Calculated properties

* Sr3BaBr4I4 (#107): PET-OMat-S (machine-learned potential) mean atomic volume 37.0 Å3/atom
* ZnCd5SSe5 (#146): WC E_form -0.55 eV per atom
* cubic Laves phase Co2Ti, (110) plane strained biaxially by +3%: DFT (r2SCAN) (remark: without LO-TO splitting) maximum zone-center phonon frequency (no LO-TO splitting) 362 cm-1
* Y2La3Mg (#123), -1.5% [110] uniaxial strain: DFT (r2SCAN) (remark: doubtful: it relaxed to a cell whose proportions differ from the given one's by over 8%; without LO-TO splitting) maximum zone-center phonon frequency (no LO-TO splitting) 201 cm-1
* Sn2Co2Si (#164): DFT-PBEsol mean atomic volume 16.9 Å3/atom
* CO2 (C2): hybrid DFT (HSE06) mean atomic volume 9.1 Å3/atom; vs experimental value: CO2 (Pa-3): volume = 14.82 Å³/atom (150 K, diffraction)
* RhRbF6 (#166): PBEsol+SOC magnetic moment 0.25 μ_B/atom
* IrFeSi2 (#123): DFT-PBEsol B0 260 GPa
* CaIn2O4 (Cmcm), +1.5% biaxial strain in the (100) plane: SevenNet-l3i5+D3(BJ) (machine-learned potential) softest optical mode frequency at q = 0 (negative if unstable) 47.59 cm-1
* CdZn3Sb8 (#1): PET-OMat-S (machine-learned potential) modulus of rigidity (Hill average) 17.85 GPa, Hill Young's modulus EH 45.75 GPa, highest Γ-point phonon frequency of the simulation cell 184.4 cm-1, enthalpy of mixing ΔH_mix from the Pna21 end members ZnSb2 and CdSb2 4.040 meV atom⁻¹, Poisson's ratio (Hill) 0.281, longitudinal sound velocity vl (polycrystalline) 3.337 km s⁻¹
* Nb2V3Ni (R-3m): r²SCAN+rVV10 E_form -0.10 eV per atom
* 27R-SiC (#160), +1% [0001] uniaxial strain: DD-r²SCANH theoretical Eg 3.24 eV; vs experimental value: unstrained SiC (4H, P63mc): band gap = 3.25 eV (300 K)
* TlAsF6 (#148), (11-20) plane strained biaxially by -1.5%: DFT-PBEsol softest optical mode frequency at q = 0 (negative if unstable) 32.30 cm-1, mean high-frequency relative permittivity 2.456, static refractive index n(0) averaged over directions 1.567
* HfPtNiZn (F-43m), -1% biaxial strain in the (111) plane: hybrid DFT (HSE06) electronic DOS in a window of about ±0.2 eV centered on the Fermi energy 0.446 states/eV per atom, average Fermi velocity 6.466 10⁵ m/s, total energy per atom referenced to zero strain 2.755 meV atom⁻¹, half-trace of the in-plane stress tensor (compression negative) -2.705 GPa
* Ru2V (#71): DFT (r2SCAN) d_max from Ru to its first coordination shell 2.730 Å
* Zn2Ba3Sb4 (#12): DFT (r2SCAN) cell parameter a 17.91 Å, b-axis lattice constant 4.789 Å, unit-cell parameter c 7.705 Å, crystal density 5.631 g/cm^3, average distance from each atom to its closest neighbor 3.013 Å, conventional-cell β 113.2 degrees
* HgGeS (#156): DFT-PBEsol (remark: without LO-TO splitting) maximum zone-center phonon frequency (no LO-TO splitting) 257 cm-1
* RbNaI2O6 (Pm): DFT-PBEsol E_form -1.00 eV per atom
* GeSi3 (#10), -1.5% equibiaxial strain in (010), other strain components zero: hybrid DFT (HSE06) average distance from each atom to its closest neighbor 2.336 Å, shortest Si nearest-neighbour distance 2.306 Å, d_max from Si to its first coordination shell 2.383 Å
* TlKSeS (#46), +1.5% [010] uniaxial strain: hybrid DFT (HSE06) theoretical Eg 2.12 eV
* GaPdY2 (#123): v2-sregTM electronic DOS in a window of about ±0.2 eV centered on the Fermi energy 0.568 states/eV per atom, average Fermi velocity 4.212 10⁵ m/s
* RbCs3TeHI (#107): DFT-PBEsol transverse elastic wave velocity in the polycrystal 1.135 km s⁻¹, ΘD (elastic) 107.0 K
* TaKF6 (#166): DFT (r2SCAN) average electron effective mass 6.20 mₑ
* BaMg (Pmma): DFT-PBEsol electronic DOS in a window of about ±0.4 eV centered on the Fermi energy 0.990 states/eV per atom